Calculated properties

## rocksalt InSb
GGA-PBEsol results
remark: without LO-TO splitting
highest phonon wavenumber at q = 0 (without LO–TO splitting): 108 cm⁻¹
lab value: InSb (zincblende, F-43m): highest zone-centre phonon = 179.6 cm⁻¹ (300 K, polarized micro-Raman)

## Bi$_{2}$NbTa (Imm2)
r²SCAN results
remark: without LO-TO splitting
highest phonon wavenumber at q = 0 (without LO–TO splitting): 207 cm⁻¹

## Ga$_{2}$TeSe (P$\bar{6}$m2), at 4 GPa
r²SCAN+D3(BJ) results
remark: without LO-TO splitting
highest phonon wavenumber at q = 0 (without LO–TO splitting): 318 cm⁻¹

## MoWS$_{4}$ (Pm), +0.5% (001) biaxial strain
PBE+D3(BJ) results
remark: without LO-TO splitting
highest phonon wavenumber at q = 0 (without LO–TO splitting): 449 cm⁻¹

## MoWS$_{2}$Se$_{2}$ (P$\bar{6}$m2), +1% (0001) biaxial strain
PET-OMAD-S+D3(BJ) (machine-learned potential) results
remark: without LO-TO splitting
highest phonon wavenumber at q = 0 (without LO–TO splitting): 445 cm⁻¹

## In$_{7}$CCl$_{12}$ (R$\bar{3}$)
PET-MAD-S 1.6 (machine-learned potential) results
remark: without LO-TO splitting
highest phonon wavenumber at q = 0 (without LO–TO splitting): 265 cm⁻¹

## Al$_{2}$Mo (I4/mmm)
GGA-PBEsol results
remark: without LO-TO splitting
highest phonon wavenumber at q = 0 (without LO–TO splitting): 318 cm⁻¹

## GeSb$_{2}$Te$_{4}$, free-standing 2D crystal
PW91 results
remark: without LO-TO splitting
highest phonon wavenumber at q = 0 (without LO–TO splitting): 166 cm⁻¹

## rocksalt NdS
CHGNet 0.3.0 (machine-learned potential) results
remark: without LO-TO splitting
highest phonon wavenumber at q = 0 (without LO–TO splitting): 194 cm⁻¹

## CoInO$_{3}$ (Pm$\bar{3}$m)
SevenNet-l3i5 (machine-learned potential) results
remark: without LO-TO splitting
highest phonon wavenumber at q = 0 (without LO–TO splitting): 631 cm⁻¹

## AlGaAs$_{2}$ (P3m1), -1.6% (0001) biaxial strain
GGA-PBEsol results
remark: without LO-TO splitting
highest phonon wavenumber at q = 0 (without LO–TO splitting): 365 cm⁻¹

## Ni$_{2}$Si (Fm$\bar{3}$m)
GGA-PBE results
remark: without LO-TO splitting
highest phonon wavenumber at q = 0 (without LO–TO splitting): 385 cm⁻¹

## Sc$_{2}$Ag$_{2}$TeSe$_{3}$ (Fmm2)
r²SCAN results
remark: without LO-TO splitting
highest phonon wavenumber at q = 0 (without LO–TO splitting): 273 cm⁻¹

## NbOI$_{2}$ (C2), -2% strain applied along the [001] axis
MACE-MPA-0+D3(BJ) (machine-learned potential) results
remark: without LO-TO splitting
highest phonon wavenumber at q = 0 (without LO–TO splitting): 475 cm⁻¹
lab value: unstrained NbOI2 (C2): highest zone-centre phonon = 612 cm⁻¹ (Raman)

## ZnCdSe$_{2}$ (P6$_{3}$mc), -1.5% (0001) biaxial strain
GGA-PBEsol results
remark: without LO-TO splitting
highest phonon wavenumber at q = 0 (without LO–TO splitting): 236 cm⁻¹

## Mg2STe (P3m1)
MACE-MPA-0+D3(BJ) (machine-learned potential) results
remark: without LO-TO splitting
highest phonon wavenumber at q = 0 (without LO–TO splitting): 337 cm⁻¹

## InTlCaN$_{2}$ (Cm)
PET-OMat-S (machine-learned potential) results
remark: without LO-TO splitting
highest phonon wavenumber at q = 0 (without LO–TO splitting): 515 cm⁻¹

## monoclinic InSe
SevenNet-0+D3(BJ) (machine-learned potential) results
remark: without LO-TO splitting
highest phonon wavenumber at q = 0 (without LO–TO splitting): 219 cm⁻¹
lab value: InSe (gamma (layered), R3m): highest zone-centre phonon = 227 cm⁻¹ (Raman)

## Zn$_{3}$MgO$_{4}$ (P3m1), -1.2% (0001) biaxial strain
GGA-PBE results
remark: without LO-TO splitting
highest phonon wavenumber at q = 0 (without LO–TO splitting): 583 cm⁻¹

## AlGa$_{2}$As$_{3}$ (P3m1), in the unit cell of In$_{2}$AlAs$_{3}$
SevenNet-l3i5 (machine-learned potential) results
remark: without LO-TO splitting
highest phonon wavenumber at q = 0 (without LO–TO splitting): 283 cm⁻¹

## Al$_{2}$Y (Fd$\bar{3}$m), -0.5% (001) biaxial strain
GGA-PBE results
remark: without LO-TO splitting
highest phonon wavenumber at q = 0 (without LO–TO splitting): 388 cm⁻¹

## ZrHfSe$_{4}$ (I$\bar{4}$m2), +1.5% strain applied along the [001] axis
PET-OMat-S+D3(BJ) (machine-learned potential) results
remark: without LO-TO splitting
highest phonon wavenumber at q = 0 (without LO–TO splitting): 207 cm⁻¹

## Mg3CdO4 (Pm-3m), on the lattice of Mg3ZnO4
GGA-PBE results
remark: without LO-TO splitting
highest phonon wavenumber at q = 0 (without LO–TO splitting): 670 cm⁻¹

## Ga$_{2}$AsCl (Pmn2$_{1}$), -1% (001) biaxial strain
PET-MAD-S 1.6 (machine-learned potential) results
remark: without LO-TO splitting
highest phonon wavenumber at q = 0 (without LO–TO splitting): 299 cm⁻¹

## ZnCdSeTe (R3m), +1.6% (0001) biaxial strain
revPBE+D3(BJ) results
remark: without LO-TO splitting
highest phonon wavenumber at q = 0 (without LO–TO splitting): 210 cm⁻¹

## MgO (Fm$\bar{3}$m), +3% (111) biaxial strain, out-of-plane dimension fixed
GGA-PBEsol results
remark: without LO-TO splitting
highest phonon wavenumber at q = 0 (without LO–TO splitting): 337 cm⁻¹
lab value: unstrained MgO (rocksalt, Fm-3m): highest zone-centre phonon = 396.5 cm⁻¹ (single crystal, 295 K, infrared reflectance)

## WNbTe4 (P-6m2)
rev-vdW-DF2 results
remark: without LO-TO splitting
highest phonon wavenumber at q = 0 (without LO–TO splitting): 255 cm⁻¹

## GeSi3 (P-4m2), +2% biaxial strain in the (100) plane
PET-MAD-S 1.6 (machine-learned potential) results
remark: without LO-TO splitting
highest phonon wavenumber at q = 0 (without LO–TO splitting): 480 cm⁻¹
lab value: Si0.75Ge0.25 (diamond-type random alloy, Fd-3m): highest zone-centre phonon = 502 cm⁻¹ (film, 300 K, Raman scattering)

## SnSi$_{4}$C$_{5}$ (P3m1), +1% (11$\bar{2}$0) biaxial strain
GGA-PBE results
remark: without LO-TO splitting
highest phonon wavenumber at q = 0 (without LO–TO splitting): 882 cm⁻¹

## Hg$_{4}$CdTe$_{5}$ (I$\bar{4}$m2)
SevenNet-0+D3(BJ) (machine-learned potential) results
remark: without LO-TO splitting
highest phonon wavenumber at q = 0 (without LO–TO splitting): 144 cm⁻¹
lab value: Hg0.8Cd0.2Te (alloy, F-43m): highest zone-centre phonon = 154.2 cm⁻¹ (film, 30 K, far-infrared reflectivity)

## InGaPAs (P3m1), +1.2% biaxial strain in the (0001) plane
PET-OMAD-S (machine-learned potential) results
remark: without LO-TO splitting
highest phonon wavenumber at q = 0 (without LO–TO splitting): 307 cm⁻¹

## α-LiIO$_{3}$, +2% (0001) biaxial strain
GGA-PBE results
remark: without LO-TO splitting
highest phonon wavenumber at q = 0 (without LO–TO splitting): 765 cm⁻¹
lab value: unstrained LiIO3 (P63): highest zone-centre phonon = 848 cm⁻¹ (single crystal, E1 polar mode, Raman)